Simulation summary

1. AgPdY2 (space group P4/mmm, no. 123), under biaxial strain of +2% in the (110) plane, other dimensions fixed: optPBE-vdW (remark: doubtful) mean Fermi velocity 4.524 10⁵ m/s, energy relative to the unstrained cell 9.006 meV/atom
2. Zn2Cd3Se2Te3 (space group R3m, no. 160): HISS theoretical band gap 1.33 eV
3. Mg2Be2Se3Te (space group R3m, no. 160): PBEsol+D3(BJ)+U lowest optical phonon at the zone centre (negative if imaginary) 13.02 cm⁻¹
4. zinc-blende CdTe (space group F-43m): PBEsol (remark: doubtful) mean electronic relative permittivity 9.054, mean lattice thermal conductivity at 300 K 6.517 W/(m K), mean lattice thermal conductivity at 300 K with a single isotope of each element 6.676 W/(m K), long-wavelength refractive index (mean over directions) 3.009 [measured: electronic permittivity = 7.3 (single crystal, 293 K, polished on cloth, infrared reflectivity), thermal conductivity = 7.5 W/(m K) (300 K), refractive index = 2.6 (at 10000 nm)]
5. Sc2InN3 (space group I4/mmm), at 10 GPa: revPBE0 theoretical smallest direct gap 2.352 eV
6. ZnMg3S3Te (space group R3m, no. 160): PET-MAD-S 1.6 (machine-learned potential) elastic constant C44 19.28 GPa, Poisson's ratio (Hill average) 0.320, longitudinal speed of sound in a polycrystal 5.223 km/s, transverse speed of sound in a polycrystal 2.689 km/s, elastic Debye temperature 309.7 K
7. CoMoTiHf (space group P4mm, no. 99): PBEsol longitudinal speed of sound in a polycrystal 4.909 km/s, transverse speed of sound in a polycrystal 2.324 km/s, elastic Debye temperature 314.1 K
8. CdAg2Se4 (space group I4_1/a, no. 88): HSE06 (remark: doubtful: the cell's symmetry or starting geometry may have kept it from a lower structure) density of states within about 0.4 eV of the Fermi level 0.219 states/eV per atom
9. Ta6CN5 (space group P-6m2, no. 187): r2SCAN+SOC density of states within about 0.4 eV of the Fermi level 0.257 states/eV per atom
10. MoBaO4 (space group Cmcm, no. 63): LDA theoretical smallest direct gap 4.098 eV [measured: MoBaO4 (scheelite, I41/a): optical gap = 4.47 eV (powder, ball-milled 30 min at 850 rpm, crystallite size 27 nm, UV-Vis absorption)]
11. CdN6 (space group C2, no. 5), +2.4% uniaxial strain parallel to [100]: HSE06+BSE binding energy of the lowest direct exciton 1.257 eV, energy of the lowest bright exciton 2.921 eV
12. Sr4Ir2Pt2C3N (space group Fmmm): optB86b-vdW (remark: doubtful: it includes the strain energy of another functional's geometry) formation energy -0.37 eV per atom
13. ZnAgAu2 (space group P4/mmm, no. 123): HSE06 lowest optical phonon at the zone centre (negative if imaginary) 61.80 cm⁻¹
14. NbTlO4 (space group Pnc2, no. 30): PBEsol static dielectric constant 29.5
15. FeAsTe (space group P2_1/c, no. 14), ε = -3% along [010], all other strain components zero: LDA energy relative to the unstrained cell 17.14 meV/atom, uniaxial stress, positive in tension -10.97 GPa
16. SnNi (space group P6_3/mmc, no. 194), ε = +1.5% along [0001], all other strain components zero: r2SCAN lowest optical phonon at the zone centre (negative if imaginary) 131.2 cm⁻¹